First-principles data

[r2SCAN+D3] spinel cobalt(II) chromite (remark: D3 may have made this false): volume per atom = 10.2 A^3/atom; vs measured: volume 10.34 Å³/atom (diffraction)